r²SCAN predicts that MgCoAl3 [Pnma] has an atomic volume of 16.1 Å3/atom. r2SCAN+rVV10 gives Sr$_{6}$Si$_{2}$NH [P2$_{1}$/c] an atomic volume of 27.1 Å3/atom. Measurements on Mn6Ni16As7 (Fm-3m) find a volume of 12.77 Å³/atom (diffraction). r²SCAN predicts that Mn6Ni16As7 [Fm-3m] has an atomic volume of 12.3 Å3/atom. r2SCAN+U+rVV10 predicts that RuVCl$_{6}$ [P31m] has an atomic volume of 23.2 Å3/atom.